Simulation summary

formula  space group  case  method  remark  average volume per atom [Å3/atom]  observed
ScTaPb2Ge2  C2, #5  +4.5% biaxial strain in the (100) plane  PBE  -  22.3  -
tetragonal CaTiO3 perovskite  -  -2% uniaxial strain along [110]  rigid-ion Morse (force field)  -  11.2  unstrained CaTiO3 (I4/mcm): volume 11.76 Å³/atom (298 K, diffraction)
bcc V  -  -  PBEsol  -  13.0  volume 13.88 Å³/atom (diffraction)
CsCl-type MgSc  -  -0.8% uniaxial strain along [110]  PET-MAD-S 1.6 (machine-learned potential)  -  23.3  -
PbCd4S5  C2/m, #12  -  LDA  -  20.1  -
SnO  Cmce  -  rVV10  -  18.8  SnO (P4/nmm): volume 17.46 Å³/atom (diffraction)
GeBi2Se2Te2  I-4m2, #119  -  LDA  -  30.0  -
CuPt-ordered InGaSb2  R3m  -1.2% uniaxial strain along [0001]  SevenNet-0 (machine-learned potential)  -  33.1  -
beta-CuBr  P63mc  -  GFN1-xTB (tight binding)  -  24.5  volume 23.77 Å³/atom (diffraction)
austenite (Fe)  -  -  PBE  not the ground state  10.7  volume 11.89 Å³/atom (diffraction)
CdHgAsCl  P3m1  -  PBE  -  31.8  -
NaMnO2  P-1  +1% uniaxial strain along [001]  PBE  -  11.3  unstrained NaMnO2 (C2/m): volume 10.70 Å³/atom (diffraction)
InGa2Al3P6  Pm, #6  +1% biaxial strain in the (010) plane  PBEsol  -  21.4  -
Cs2Te  P63/mmc, #194  -  RPBE  -  55.3  -
WMoS4  P-6m2  at 1 GPa  PBE+D3(BJ)  -  17.0  -
HfNbO4  P-4m2  -  PBEsol  -  10.6  -
WReTe4  P-6m2  -  rev-vdW-DF2  -  25.7  -
L12 Pt3In  -  -1.6% biaxial strain in the (111) plane  PBEsol  -  15.6  unstrained Pt3In (Pm-3m): volume 15.86 Å³/atom (diffraction)
Sn5GeSi2  Cm, #8  -  r²SCAN  -  29.5  -
P2Se3  P21/c, #14  -  PBE+D3(BJ)  -  23.3  -
Heusler MnCo2Ga  -  -  PBE  -  11.7  -
Cu2ZnTiSe4  I-42m  -  PBEsol  -  21.5  -
ThCo2Ge2  P4/nmm, #129  spins alternating (110) planes  r²SCAN  doubtful  16.4  -
V2S5  Cmmm, #65  -  MACE-MPA-0 (machine-learned potential)  -  21.5  -
Si5GeP8  Pm, #6  -  r²SCAN  -  20.4  -
BaSrTi2O6  Cm, #8  +4.5% biaxial strain in the (001) plane  rigid-ion Morse (force field)  doubtful  13.0  -
Ti2Co2GeSi  Pmn21, #31  -  SevenNet-0 (machine-learned potential)  -  13.4  -
KO4Cl  F-43m, #216  -  SevenNet-0+D3(BJ) (machine-learned potential)  -  17.5  volume 17.37 Å³/atom (diffraction)
TiCuAl2  P4/mmm, #123  -  MACE-MPA-0 (machine-learned potential)  -  14.6  -
CaCu5-type YCu5  -  -1% biaxial strain in the (0001) plane  r²SCAN  -  14.4  unstrained YCu5 (P6/mmm): volume 14.81 Å³/atom (diffraction)
SrZrPt4  F-43m, #216  -  PET-MAD-S 1.6 (machine-learned potential)  -  18.6  -
CaZrO2I2  P4mm, #99  at 1 GPa  LDA  -  20.7  -